Simulation summary

HSE03 predicts that hexagonal LiI ((0001) in-plane biaxial strain of -1.5%) has a calculated band gap of 5.3 eV. When LiI (P63mc) is measured, the optical gap is 6.12 eV (film, exciton spectrum).
DFT (LDA) gives Be4I5Br3 (P1) (-1.5% biaxial strain in the (001) plane, other dimensions held) a calculated band gap of 4.5 eV.
r2SCAN+rVV10 gives Sn2TaNb3Ge4Sb2 (I4mm) a calculated band gap of 0.0 eV.
GW (G0W0@LDA) predicts that Ni2In-type Rb2S has a calculated band gap of 3.7 eV.
HSE06@PBE predicts that Li2HfMoO6 (R3) (-1.5% uniaxial strain along [0001]) has a calculated band gap of 4.4 eV.
DFT-PBE predicts that La2RuSbO6 (Fm-3m) (on the lattice of La2RuMnO6) has a calculated band gap of 0.0 eV.
PBE+D3(BJ) predicts that BaI2 (P-3m1) has a calculated band gap of 3.5 eV.
HSE06@PBE predicts that KInP2S7 (C2) ((001) in-plane biaxial strain of -0.75%) has a calculated band gap of 3.1 eV.